DFT results

crystal; space group; case; expt.; functional; remark; result
Bi3AlO6; Cmc21, orthorhombic; -; -; r2SCAN+rVV10; -; computed bandgap energy 2.9 eV
Co3Sn2Si; P1, triclinic; -; -; r2SCAN; -; "density ρ 8.69 g/cm^3; energy relative to the most stable decomposition products 272 meV/atom; cohesion energy 4.12 eV atom⁻¹; DOS at EF 0.31 per eV per atom"
Ba8Sr8Ti15SnO48; I4mm, tetragonal; -; -; r2SCANh; -; computed bandgap energy 3.2 eV
La2PdGe; P21/m, monoclinic; (100) surface; -; r2SCAN; -; surface formation energy 0.7 J/m²
scheelite-type SmVO4; -; -; bulk modulus = 133 GPa (powder, high-pressure XRD in methanol-ethanol-water); r2SCAN; -; incompressibility 152 GPa
Ag3Hg2In3Te8; P-4, tetragonal; -; -; G0W0 from r2SCAN (with r2SCAN's spin-orbit coupling added); -; "computed minimum direct band gap (G0W0+SOC) 0.37 eV; computed difference between the direct and fundamental band gaps (G0W0+SOC) 0.00 eV"
AgCuAl2Te4; I-4; -; -; r2SCAN; -; "m*e along the lightest axis 0.16 mₑ; largest principal value of the conduction-band effective mass tensor 0.16 mₑ; splitting between the lowest and next conduction bands at the conduction band minimum 0.50 eV; minimum interband spacing to the next-higher band over near-edge electron states 0.43 eV; energy separation between the CBM and the opposite-spin conduction band edge 0.00 eV; hole effective mass in the lightest direction 0.57 mₑ"
Ag2CuAsO4; P1, triclinic; Li interstitial defect; -; a hydrogen-like model (on r2SCAN's band mass); a hydrogen-like estimate; "donor transition level below the conduction band minimum 0.11 eV; ionization energy of the deepest defect level, measured from the nearer band edge 0.11 eV"